DFT results

formula	space group	case	expt.	functional	remark	result
ordered Mg0.8Zn0.2S	R3m	on the lattice of Mg4ZnSe5	-	PBEsol	-	ε_s 9.2
OSe3Te	P1	+2% biaxial strain in the (010) plane, other dimensions held	-	r²SCAN50	-	theoretical min. direct gap 4.676 eV
Li2YO6I	R-3	at 16 GPa	-	WC	-	theoretical min. direct gap 3.627 eV
MnFe2Si	Fm-3m	-1.6% biaxial strain in the (110) plane	-	HSE06	-	density of states N(E) averaged over approximately E_F ± 0.2 eV 0.336 states/eV per atom; degree of spin polarisation around E_F -25.19 %; largest on-site spin moment 3.776 μ_B
lutetium indium oxide (Lu7InO12)	Pm	on the lattice of Sc7InO12	-	r2SCAN	-	theoretical min. direct gap 3.311 eV
Mo3N	R-3c	on the lattice of Ti3N	-	HSE06	-	density of states N(E) averaged over approximately E_F ± 0.2 eV 0.545 states/eV per atom
As2In5P2Sb	R3m	-	-	LDA	-	cell volume per atom 27.7 A^3/atom
Mg3N2	R-3c	at 16 GPa	Mg3N2 (Ia-3) at ambient pressure: band gap = 2.8 eV	r2SCAN	-	theoretical min. direct gap 2.446 eV
Ba4GeS7SeSn	P1	-	-	r2SCAN	doubtful	harmonic mean of the directional hole effective masses 0.618 mₑ
ordered Hf0.25Ti0.75O2	P2/m	-	-	r2SCAN	-	theoretical min. direct gap 2.402 eV
10H-SiC	P3m1	at 16 GPa	-	r2SCAN	-	relative volume change -6.043 %
BeCu2GeS4	I-42m	-	-	PBEsol	-	bulk modulus 90 GPa
In2GaAl2As5	I-4m2	-	-	PBEsol	-	polycrystalline shear wave velocity 2.638 km/s; Debye temperature (elastic) 299.9 K
FeGa2 intermetallic	Fm-3m	-	-	HSEsol	not the ground state; doubtful	polycrystalline shear wave velocity 2.501 km/s; Debye temperature (elastic) 344.5 K
ordered Mg0.5Zn0.5O	C2/m	at 5 GPa	-	PBEsol	-	lowest Γ-point phonon frequency excluding acoustic modes (imaginary reported as negative) 143.0 cm⁻¹; lattice thermal conductivity at 300 K, averaged over x, y and z 10.93 W/m-K; orientation-averaged phonon thermal conductivity at 300 K for isotopically pure material 11.14 W/m-K
CdSbP	C2	+1.5% uniaxial strain along [100], other dimensions held	-	HSE06	without LO-TO splitting	maximum zone-center phonon frequency (no LO-TO splitting) 435 cm⁻¹